crystal & symmetry & case & theory & remark & result & lab value \\
\hline
AuCr$_2$Li$_3$O$_6$ & C2/m & - & DFT-r2SCAN & - & largest local magnetic moment (spin contribution) 2.810 Bohr magnetons & - \\
ordered AlAs$_{0.5}$Sb$_{0.5}$ & R3m & - & DFT-PBEsol & - & cell volume per atom 25.9 Å3/atom & - \\
AuLi$_7$O$_4$ & R$\bar{3}$m & - & PBE0@PBE & - & calculated VBM–CBM gap 4.62 eV & - \\
MgZnO2 & P3m1 & -3% biaxial strain in the (10-10) plane & DFT-r2SCAN & - & hole effective mass (harmonic mean over directions) 1.260 m_e; energy relative to the unstrained structure 20.58 meV atom⁻¹; mean in-plane normal stress in the tension-positive convention -12.13 GPa & - \\
KLaO$_6$Ru$_2$ & P4/mmm & - & DFT-PBEsol & doubtful & largest local magnetic moment (spin contribution) 0.188 Bohr magnetons & - \\
GeHfO$_8$Zr$_2$ & I$\bar{4}$ & - & DFT-PBEsol & - & calculated VBM–CBM gap 4.21 eV & - \\
O$_8$Si$_3$Ti & R3m & [0001]–[1$\bar{1}$00] shear strain: +2.25% & DFT (LDA) & - & average nearest-neighbor distance 1.622 Å; shortest center-to-vertex distance in the Si coordination polyhedron 1.598 Å; first-shell Si bond distance (max.) 1.627 Å & - \\
Mg$_2$O$_3$Zn & P$\bar{3}$m1 & +1.2% (0001) biaxial strain & HSE06@PBE & - & calculated lowest direct bandgap 5.280 eV & - \\
BrCl$_5$K$_2$Os & I4mm & -1.5% (001) biaxial strain & SevenNet-l3i5 (machine-learned potential) & - & cell volume per atom 28.4 Å3/atom & - \\
Al$_2$Ti & Cmmm & +1.5% uniaxial strain parallel to [001] & DFT-PBE & - & unit-cell edge length a 3.918 Å; b-axis lattice constant 12.11 Å; c 4.066 Å; crystal density 3.505 g/cm³; average nearest-neighbor distance 2.729 Å; shortest center-to-vertex distance in the Ti coordination polyhedron 2.725 Å & Al2Ti (Cmmm): a = 3.959, b = 12.094, c = 4.032 Å (diffraction, on the paper's own axes); unstrained Al2Ti (I41/amd): density = 3.512 g/cm³ (X-ray density) \\
rock-salt InP & - & - & DFT-PBEsol & - & crystal density 5.959 g/cm³; average nearest-neighbor distance 2.728 Å; unit-cell edge length a 5.457 Å; mean bond length between the P site and its 8 nearest neighbours 3.011 Å & InP (zincblende, F-43m): density = 4.78 g/cm³ \\
AsClMg$_2$ & P3m1 & -1.2% (0001) biaxial strain & PBE+D3(BJ) & - & minimum optical phonon frequency ω$_{min}$ at the Γ point (imaginary modes negative) 86.49 cm-1 & - \\
GeSiW & P3$_2$12 & uniaxial [0001] strain of +1.5%, laterally clamped & DFT-PBEsol & - & energy relative to the unstrained structure 3.757 meV atom⁻¹; stress along the uniaxial loading direction (positive for tension) 5.567 GPa & - \\
Cu6SnSi & Pmm2 & - & PET-OMAD-S (machine-learned potential) & - & compression modulus 130 GPa & - \\
AgCu$_2$Ni & P4/mmm & - & PET-OMat-S (machine-learned potential) & - & Hill shear modulus 47.22 GPa; E$_{VRH}$ 127.5 GPa; elastic modulus C$_{11}$ 177.2 GPa; elastic modulus C$_{12}$ 119.4 GPa; elastic modulus C$_{13}$ 129.0 GPa; elastic modulus C$_{33}$ 168.4 GPa & - \\
As$_2$GeS$_2$Te$_2$ & Cm & - & HSEsol & - & calculated lowest direct bandgap 0.340 eV & - \\
Sr2LaRuO6 & R-3 & - & PBE0@PBE & - & largest local magnetic moment (spin contribution) 2.021 Bohr magnetons & - \\
TaNb2CN2 & Cm & - & AM05 & - & cell volume per atom 10.8 Å3/atom & - \\
Mg2Cl3Br & P3m1 & - & PBE+D4 & - & calculated VBM–CBM gap 4.59 eV & - \\
Li2BiNbS6 & R3 & - & SevenNet-l3i5 (machine-learned potential) & - & minimum optical phonon frequency ω$_{min}$ at the Γ point (imaginary modes negative) 54.87 cm-1 & - \\
CuGaSSe & Cc & +1.2% (100) biaxial strain & B3LYP & - & calculated VBM–CBM gap 1.66 eV & unstrained CuGaSSe (I-42d): optical gap = 1.92 eV (absorption) \\
Sb2AsPO10 & C2 & +1.5% uniaxial strain along [001], other dimensions held & DFT-PBE & - & average nearest-neighbor distance 1.728 Å; shortest center-to-vertex distance in the As coordination polyhedron 1.709 Å; first-shell As bond distance (max.) 1.722 Å & - \\
cubic TeZn & - & - & DFT-PBE & - & cell volume per atom 29.5 Å3/atom & volume = 28.22 Å³/atom (diffraction) \\
ordered Na$_{0.5}$Li$_{0.5}$S & P3m1 & +0.5% (0001) biaxial strain & DFT-PBEsol & doubtful: the differences between the cells may be largely numerical noise or rounding & hole effective mass (harmonic mean over directions) 1.320 m_e & - \\